Calculated properties

GGA-PBEsol predicts that hexagonal ZrHfC2 [P-6m2] has an electron-phonon resistivity at 300 K of 13 μΩ-cm. r²SCAN predicts that beta′-AgCd (uniaxial strain ∥ [111]: +2.4%, transverse dimensions constant) has a resistivity–mean free path product in the basal plane of 9.193 10⁻¹⁶ Ω m², a ρλ along the c-axis of 8.969 10⁻¹⁶ Ω m², an energy relative to the unstrained structure of 4.085 meV atom⁻¹ and a σ_uniaxial (tensile > 0) of 2.556 GPa. MS2 predicts that CsCl-type TaMo has a calculated band gap of 0.0 eV. Experimentally, BeTe (F-43m) has a hole mobility of 20 cm²/(V s) (zincblende, 298 K). PBEsol on HSE06 bands + SOC predicts that BeTe [F-43m] has a spherically averaged electron mobility μn (300 K) of 457.9 cm²/Vs, an electron mobility parallel to the applied stress at 300 K of 457.9 cm²/Vs, an electron mobility μe at 300 K averaged over directions normal to the stress axis of 457.9 cm²/Vs, an isotropically averaged hole mobility (T = 300 K) of 619.7 cm²/Vs, a hole mobility parallel to the applied stress at 300 K of 619.7 cm²/Vs and a 300 K mobility of holes averaged over directions perpendicular to the stress of 619.7 cm²/Vs. GGA-PBEsol gives hexagonal CuRu3 [P-6m2] (lattice parameters set to MoRu3 values) a resistivity–mean free path product in the basal plane of 5.587 10⁻¹⁶ Ω m² and a ρλ along the c-axis of 10.65 10⁻¹⁶ Ω m². GGA-PBEsol predicts that tetragonal AlBN2 [P-4m2] (+2% biaxial strain parallel to (110)) has a strain perpendicular to the (110) plane of -1.929 %. In experiments on unstrained GeTe (Fm-3m), the volume is 27.27 Å³/atom (diffraction). GGA-PBEsol predicts that alpha-GeTe (-3% biaxial strain parallel to (0001)) has a volume of 25 A^3/atom. GGA-PBEsol predicts that tetragonal ScAl2N3 [I-4m2] (-1% [110] uniaxial strain) has a polycrystalline longitudinal sound velocity of 9.015 km/s, a transverse sound velocity vt of the polycrystalline aggregate of 4.530 km/s and a Debye temperature from elastic constants of 667.5 K.